DFT-PBEsol run on MgYAlSn2 (P3m1) finished: bulk modulus B = 57 GPa
r²SCAN+SOC run on Fr2LiScBr2Cl4 (I4/mmm) finished: directionally averaged hole effective mass (harmonic mean) = 1.380 m₀
DFT-PBEsol run on GeHf2Te3 (P-3m1) finished: ΔHf = -0.28 eV per atom
MS2 run on Y3PS2 (P-3m1) finished: density of electronic states g(E) within roughly 0.2 eV on either side of the Fermi level = 0.354 states/eV per atom
r²SCAN+rVV10+SOC run on PbSnSSe (P2/m, monoclinic), +0.8% isotropic strain within the (010) plane finished: strain energy = 1.106 meV/atom, half-trace of the in-plane stress tensor (compression negative) = 0.826 GPa
DFT-HSE06 run on LiYTe2 (P-3m1, trigonal) finished: theoretical bandgap = 1.61 eV
G0W0+BSE run on NaAgF6 (R-3, rhombohedral), [1-100] axis strained uniaxially by +2% finished: EB of the lowest-lying direct exciton = 3.805 eV
DFT-r2SCAN run on Au2Ge2BiSb (Pm, monoclinic), [001] axis strained uniaxially by +0.5% (remark: doubtful: the k-mesh, or the interpolation on it, may be too coarse) finished: b lattice parameter = 4.023 angstrom, unit cell dimension c = 6.780 angstrom
MACE-MPA-0 (machine-learned potential) run on CsK3Au2Bi2 (Pm, monoclinic) (remark: doubtful: it relaxed to a cell whose proportions differ from the given one's by over 8%) finished: bulk modulus B = 16 GPa
optPBE-vdW run on dihafnium nitride (I41/amd, tetragonal) finished: theoretical bandgap = 0.00 eV
BLYP run on ScInAl2N4 (C2/m, monoclinic), -1% isotropic strain within the (001) plane finished: theoretical Eg^dir = 2.191 eV
DFT (LDA) run on Pd3Mg (I4/mmm, tetragonal) finished: density of electronic states g(E) within roughly 0.2 eV on either side of the Fermi level = 0.695 states/eV per atom, avg. Fermi velocity vF = 2.716 10⁵ m/s
PET-OMAD-S (machine-learned potential) run on Ba2ZrSnO6 (Fm-3m, cubic) finished: bulk modulus B = 152 GPa
DFT-r2SCAN run on NiAg8 (I4/mmm) finished: softest optical mode frequency at q = 0 (negative if unstable) = 82.42 1/cm
DFT-PBEsol run on Nb2GaP (R-3m, rhombohedral) finished: softest optical mode frequency at q = 0 (negative if unstable) = 166.1 1/cm
TPSS run on Ti2Bi (I4/mmm, tetragonal) finished: theoretical bandgap = 0.00 eV
HSE06+D3(BJ) run on C5P4 (R3c, rhombohedral), under an applied pressure of 1 GPa finished: theoretical bandgap = 3.07 eV
MACE-MPA-0 (machine-learned potential) run on alpha-TiPt, -2% isotropic strain within the (001) plane finished: V/N = 15.3 A^3/atom [measured: unstrained TiPt (Pm-3m): volume = 16.26 Å³/atom (diffraction)]
PET-OMAD-S (machine-learned potential) run on CaCu2In (Fm-3m) finished: longitudinal wave velocity of the polycrystalline aggregate = 3.920 km s⁻¹, vt (polycrystal) = 1.910 km s⁻¹, Debye temperature ΘD from the average sound velocity = 244.9 K
HSE06+D3 run on InGaS3 (Cmc21, orthorhombic), -0.75% isotropic strain within the (010) plane (remark: without LO-TO splitting) finished: highest-frequency Γ mode without LO–TO splitting = 401 1/cm
PET-MAD-S 1.6 (machine-learned potential) run on AgHg2InSe4 (I-42m, tetragonal) finished: GH = 10.58 GPa, Young's modulus E in the Hill approximation = 29.53 GPa, elastic stiffness constant C11 = 54.48 GPa, elastic stiffness constant C12 = 44.81 GPa, elastic stiffness constant C13 = 42.97 GPa, elastic stiffness constant C33 = 54.36 GPa
DSH run on B1 gallium nitride, -1% isotropic strain within the (111) plane finished: theoretical Eg^dir = 4.501 eV [measured: unstrained GaN (2H, P63mc): band gap = 3.44 eV (direct)]
DFT-HSE06 run on niobium diphosphide (C2/m, monoclinic) finished: softest optical mode frequency at q = 0 (negative if unstable) = 183.3 1/cm
DFT (LDA) run on PbGeTe3 (P-31m, trigonal) finished: V/N = 30.7 A^3/atom